Calculated properties

Crystal	Space group	System	Functional	Result	experiment
(010)-oriented Sc2Se2S surface	C2/m	-	r2SCAN meta-GGA	surface energy 0.47 J/m2	-
CaLaYO4	Pnma	-	r2SCAN meta-GGA	bulk modulus 126 GPa	-
Th3N4	R-3m	-	HSE06 hybrid DFT	calculated least direct gap 2.86 eV; calculated band gap with spin-orbit coupling 2.25 eV	band gap 1.7 eV
Ca4H5(NH)(NH2)	Pmc21	-	r2SCAN meta-GGA	magnetic moment 0.00 μB/atom	-
Co2GeAs3	P21	-	r2SCAN meta-GGA	density 7.55 g/cm³; energy above competing phases 23 meV/atom; cohesive energy 3.86 eV/atom; states at Fermi level 0.04 per eV per atom	-
Fe6CoPd3	C2/m	-	r2SCAN meta-GGA	density 9.19 g/cm³; cohesive energy 4.56 eV/atom; states at Fermi level 0.607 per eV per atom	-
Ca2Ni9Zn8	R-3m	-	r2SCAN meta-GGA	density 7.26 g/cm³; energy above competing phases 11 meV/atom; cohesive energy 3.29 eV/atom; states at Fermi level 0.52 per eV per atom	-
NaIr2Si2	I4/mmm	(001) surface, slab: large	learned potential, on a structure that it relaxed and DFT didn't	adsorption energy of CO by a learned potential, on a structure that it relaxed and DFT didn't -0.27 eV	-
OsIrSiP7	P21	-	r2SCAN meta-GGA	shear modulus 116 GPa; Young's modulus 282 GPa	-
Co2ZnSb	P-3m1	-	r2SCAN meta-GGA	bulk modulus 44 GPa	-
Mg3Ga8Al2Sn3P16	P23	-	r2SCAN meta-GGA	formation energy -0.49 eV/atom	-
(110)-oriented Gd3SiO5N surface	Cmc21	-	r2SCAN meta-GGA	surface energy 1.17 J/m2	-